formula  symmetry  case  experiment  functional  result
Nb4AsP3  C2, No. 5  +1.6% biaxial strain in the (001) plane  -  SevenNet-0 (machine-learned potential)  E_strained − E_unstrained 6.653 meV per atom; average in-plane normal stress (+ tensile, − compressive) 3.932 GPa
Co2Si  Fm-3m, No. 225  spins alternating (110) planes  Co2Si (Pnma): volume = 10.89 Å³/atom (diffraction)  DFT-PBE  volume per atom 12 Å3/atom
YGaO3  P63/mmc, No. 194  -  -  DFT-r2SCAN  E_form -3.0 eV/atom
SrPd2As2  I4/mmm, No. 139  -  -  PET-MAD-S 1.6 (machine-learned potential)  volume per atom 20 Å3/atom